[TPSS] MnPtPdNi intermetallic (#47): DOS within ~0.2 eV of E_F = 0.793 states/eV per atom, average Fermi velocity = 3.659 10⁵ m/s, degree of spin polarisation around E_F = -1.44 %, largest atomic spin magnetic moment = 3.614 Bohr magnetons
[GFN1-xTB (tight binding)] ordered Ge0.5Si1.5C3 (#160), P = 4 GPa: DOS within ~0.2 eV of E_F = 0.164 states/eV per atom
[PBEsol] hafnium niobium selenide (HfNbSe4), atomically thin sheet: DOS within ~0.2 eV of E_F = 0.415 states/eV per atom
[SCAN] CoPtCuNi intermetallic (#99): DOS within ~0.2 eV of E_F = 0.880 states/eV per atom, average Fermi velocity = 3.408 10⁵ m/s, degree of spin polarisation around E_F = -58.36 %, largest atomic spin magnetic moment = 2.047 Bohr magnetons
[SCAN] tungsten nitride (W2N) (#141): DOS within ~0.2 eV of E_F = 0.549 states/eV per atom
[r2SCAN] zirconium tantalum molybdenum silicide (Zr2TaMoSi4) (#25): DOS within ~0.2 eV of E_F = 0.462 states/eV per atom
[r2SCAN] Ni5FeSn2 intermetallic (#38), P = 15 GPa: DOS within ~0.2 eV of E_F = 0.614 states/eV per atom, degree of spin polarisation around E_F = -21.48 %, largest atomic spin magnetic moment = 2.742 Bohr magnetons
[PBEsol] Hf2CN (#123), biaxially strained by -1.6% in the (001) plane: DOS within ~0.2 eV of E_F = 0.214 states/eV per atom, average Fermi velocity = 9.112 10⁵ m/s, average in-plane stress (tensile positive) = -11.86 GPa
[PBEsol] PbCrO3 (Pm-3m) (remark: not the ground state): DOS within ~0.2 eV of E_F = 0.602 states/eV per atom, degree of spin polarisation around E_F = 99.88 %, largest atomic spin magnetic moment = 1.839 Bohr magnetons [measured: ordered moment 1.9 μB (for Cr, neutron diffraction)]
[PBE+SOC] Nb2W3 intermetallic (#12): DOS within ~0.2 eV of E_F = 0.495 states/eV per atom
[LDA] lead tungsten selenide (PbWSe4) (#10): DOS within ~0.2 eV of E_F = 0.366 states/eV per atom
[LDA] NiCu5 intermetallic (#12), biaxially strained by -0.75% in the (001) plane: DOS within ~0.2 eV of E_F = 0.398 states/eV per atom, strain energy E_s = 1.418 meV per atom, average in-plane stress (tensile positive) = -2.858 GPa
[PBE] Ti3V2CN4 (R3m), at 9 GPa: DOS within ~0.2 eV of E_F = 0.470 states/eV per atom
[PBEsol] SbCoS3 (P4mm): DOS within ~0.2 eV of E_F = 0.746 states/eV per atom
[PBE] rock-salt TiC (Fm-3m): DOS within ~0.2 eV of E_F = 0.150 states/eV per atom, direction-averaged ω_p = 3.603 eV, ρ_0λ averaged over transport directions = 23.30 10⁻¹⁶ Ω m², average Fermi velocity = 5.673 10⁵ m/s
[LDA] titanium tantalum niobium nitride (TiTaNb2N4) (#156), biaxially strained by -3% in the (0001) plane: DOS within ~0.2 eV of E_F = 0.233 states/eV per atom
[PBE+SOC] LuAg2In intermetallic (#225): DOS within ~0.2 eV of E_F = 0.333 states/eV per atom, average Fermi velocity = 7.647 10⁵ m/s
[PBE] manganese ruthenium nickel germanide (MnRuNiGe) (#216), cell parameters taken from MnCoNiGe: DOS within ~0.2 eV of E_F = 0.711 states/eV per atom, average Fermi velocity = 3.002 10⁵ m/s, degree of spin polarisation around E_F = -32.75 %, largest atomic spin magnetic moment = 3.116 Bohr magnetons
[r2SCAN] Y2SbTe2S (#164): DOS within ~0.2 eV of E_F = 0.538 states/eV per atom
[PBEsol] tungsten phosphide (WP) (#109): DOS within ~0.2 eV of E_F = 0.528 states/eV per atom, average Fermi velocity = 4.826 10⁵ m/s, Hill-averaged shear modulus G_H = 124.1 GPa, VRH Young's modulus = 321.4 GPa, single-crystal elastic constant C11 = 430.0 GPa, single-crystal elastic constant C12 = 205.7 GPa
[PBEsol] RuFe intermetallic (#65), P = 16 GPa: DOS within ~0.2 eV of E_F = 1.260 states/eV per atom, average Fermi velocity = 3.815 10⁵ m/s, degree of spin polarisation around E_F = -2.24 %, largest atomic spin magnetic moment = 2.562 Bohr magnetons
[r2SCAN] strontium indium titanium oxide (SrInTiO4) (#107), P = 5 GPa: DOS within ~0.2 eV of E_F = 0.266 states/eV per atom
[PBEsol] Co3Fe2Ni (Pmm2): DOS within ~0.2 eV of E_F = 1.054 states/eV per atom, degree of spin polarisation around E_F = -58.89 %, largest atomic spin magnetic moment = 2.531 Bohr magnetons
[PBEsol] ordered CdGa1.5Al1.5 (#115): DOS within ~0.2 eV of E_F = 0.374 states/eV per atom
[PBEsol] CoNiGeSi (#11), biaxially strained by -3% in the (001) plane (remark: doubtful: the average over energy may be far from the value at the Fermi level itself, and can even change the other way): DOS within ~0.2 eV of E_F = 0.369 states/eV per atom
[PBE] zirconium tantalum aluminum carbide (ZrTa3AlC5) (#160): DOS within ~0.2 eV of E_F = 0.220 states/eV per atom
[PBE] SnSiGe2 (P3m1), +2% biaxial strain in the (0001) plane, other dimensions held: DOS within ~0.2 eV of E_F = 0.076 states/eV per atom, strain energy E_s = 8.450 meV per atom, average in-plane stress (tensile positive) = 2.617 GPa
[WC] HfTa3 intermetallic (#65), uniaxially strained by -1.5% along [001]: DOS within ~0.2 eV of E_F = 1.475 states/eV per atom
[PBE] SbVSe4, sheet: DOS within ~0.2 eV of E_F = 0.599 states/eV per atom, largest atomic spin magnetic moment = 0.873 Bohr magnetons
[PBEsol] CuSnO2, sheet, +2.25% biaxial strain in its plane (remark: doubtful: the average over energy may be far from the value at the Fermi level itself, and can even change the other way): DOS within ~0.2 eV of E_F = 0.378 states/eV per atom
[SCAN] Pb4C3Ge (#25): DOS within ~0.2 eV of E_F = 0.425 states/eV per atom
[r2SCAN] Cu (#139): DOS within ~0.2 eV of E_F = 0.292 states/eV per atom, energy relative to the P63/mmc phase = 35.75 meV per atom